Simulation summary

PET-MAD-S 1.6 (machine-learned potential) predicts that GaSb (gallium antimonide) (Fm-3m) (remark: without LO-TO splitting) has a top optical phonon of 105 cm-1. In the lab, GaSb (zinc blende, F-43m) shows a highest zone-centre phonon of 225.6 cm⁻¹ (Raman scattering).

HSE06 predicts that In2AlAs3 (P3m1) has a calculated smallest direct gap of 0.993 eV.

r2SCAN predicts that Li2O (P42/mnm) (-2.4% biaxial strain in the (110) plane) has a volume of 8.9 Å³/atom. In experiments on unstrained Li2O (Fm-3m), the volume is 8.23 Å³/atom (diffraction).

MACE-MPA-0 (machine-learned potential) gives Ca3 O9 Sr1 Ta2 (P63/m) a volume of 15.2 Å³/atom.

r2SCAN gives Ca1 La2 Se4 (Fd-3m) (with the lattice vectors of SrLa2Se4) a lowest optical phonon at the zone centre (negative if imaginary) of 39.13 cm⁻¹, a mean electronic relative permittivity of 4.867, a long-wavelength refractive index (mean over directions) of 2.206 and a birefringence (extraordinary less ordinary index) of 0.000.

r2SCAN+rVV10 gives Al2 Cu1 Ni1 Pt1 (Cm) a volume of 14.3 Å³/atom.

HSE06 gives ordered MgS0.6Se0.2Te0.2 (Imm2) ([100]–[010] shear strain: +4.5%) a calculated smallest direct gap of 2.803 eV, an energy relative to the unstrained cell of 1.946 meV/atom and a shear stress of 0.548 GPa.

HSE06 predicts that In1 Nb1 Ti1 Zn1 (P4mm) has a density of states within about 0.2 eV of the Fermi level of 0.394 states/eV per atom, a mean Fermi velocity of 4.914 10⁵ m/s, a shear modulus (Hill average) of 66.24 GPa, a Young's modulus (Hill average) of 169.6 GPa, an elastic constant C11 of 237.6 GPa and an elastic constant C12 of 77.64 GPa.

BEEF-vdW gives L12 PtPd3 (Pm-3m) (remark: without LO-TO splitting) a top optical phonon of 202 cm-1.

PBEsol gives C1 N3 Zr4 (R-3m) ([0001]–[1-100] shear strain: +4.5%) a density of states within about 0.2 eV of the Fermi level of 0.291 states/eV per atom, an energy relative to the unstrained cell of 14.32 meV/atom and a shear stress of 8.467 GPa.

r2SCAN predicts that Al2 Ga1 N3 (I-4m2) (-4.5% axial strain in the [001] direction) has an energy relative to the unstrained cell of 11.72 meV/atom and a uniaxial stress, positive in tension of -7.048 GPa.

HSE06 predicts that Cd7 S2 Se3 Te2 (R3m) has an energy of formation of -0.70 eV/atom.

TM gives Ge1 Pb1 (P63mc) (with the lattice vectors of SnGe) a calculated band gap of 0.00 eV.

TM predicts that alpha-germanium monosulfide (+1.6% axial strain in the [001] direction) has a calculated smallest direct gap of 1.233 eV. As measured, unstrained GeS (Pnma) has a smallest direct gap of 1.6 eV (single crystal, room-temperature absorption).

PET-OMat-S (machine-learned potential) predicts that Cd3ZnTe3S (Pmm2) has a lowest optical phonon at the zone centre (negative if imaginary) of 31.04 cm⁻¹.

r2SCAN gives ordered HgSe0.75Te0.25 (P3m1) a volume of 31.0 Å³/atom.

rev-vdW-DF2 predicts that Ag2 Fe1 Pb1 S4 (Fmm2) has a density of states within about 0.4 eV of the Fermi level of 0.491 states/eV per atom and a largest spin moment on one atom of 2.589 μB.

r2SCAN gives Co2 Cu1 Ni3 (P-3m1) (with the lattice vectors of Ti3Co2Cu) a density of states within about 0.2 eV of the Fermi level of 1.312 states/eV per atom, a spin polarisation near the Fermi level of -73.76 % and a largest spin moment on one atom of 2.201 μB.

HSE06 predicts that C6 Hf1 Si5 (R3) (biaxially strained by +1.5% in the (0001) plane) has a calculated band gap of 2.18 eV.

PBEsol gives Ba1 Sn1 Zn1 (C2/m) a longitudinal speed of sound in a polycrystal of 3.434 km/s, a transverse speed of sound in a polycrystal of 2.102 km/s and an elastic Debye temperature of 228.4 K.

PBEsol gives Al1 Cu1 Hf2 (Amm2) a volume of 17.6 Å³/atom.

PBEsol predicts that Mg2 S2 Se3 Te1 Zn4 (P1) has a mean electronic relative permittivity of 6.292 and a long-wavelength refractive index (mean over directions) of 2.508.

LDA gives C4 Sn2 Ta1 Ti1 (P3m1) a calculated band gap of 0.00 eV.

PBEsol predicts that ZrN (P-62m) (remark: without LO-TO splitting) has a top optical phonon of 676 cm-1.

GAM gives LaCu3 (R-3m) (on the lattice of SrCu3) a density of states within about 0.2 eV of the Fermi level of 0.888 states/eV per atom and a mean Fermi velocity of 3.247 10⁵ m/s.

SevenNet-0 (machine-learned potential) gives ordered Sc0.25In0.25Al0.5N (P-4m2) (P = 7.5 GPa) a lowest optical phonon at the zone centre (negative if imaginary) of 118.0 cm⁻¹.

PBEsol+D3(BJ) predicts that Ba1 Ge1 P1 (P-6m2) has a density of states within about 0.2 eV of the Fermi level of 0.500 states/eV per atom and a mean Fermi velocity of 6.223 10⁵ m/s.

PBEsol+D3 predicts that Ag3LuBr6 (R3) has an energy of formation of -1.12 eV/atom.

PBEsol predicts that TaSi2C3 (P3m1) has an energy of formation of 0.00 eV/atom.

r2SCAN+rVV10 gives Te4 V1 W1 (R3m) an energy of formation of -0.24 eV/atom.

r2SCAN predicts that Al1 Ga1 S2 Te1 (Cc) (remark: doubtful: two programs disagree under PBEsol) has a mean distance to the nearest neighbour of 2.341 Å.

MACE-MPA-0+D3(BJ) (machine-learned potential) gives ordered In0.6Ga0.4P0.6As0.4 (Imm2) a volume of 24.7 Å³/atom.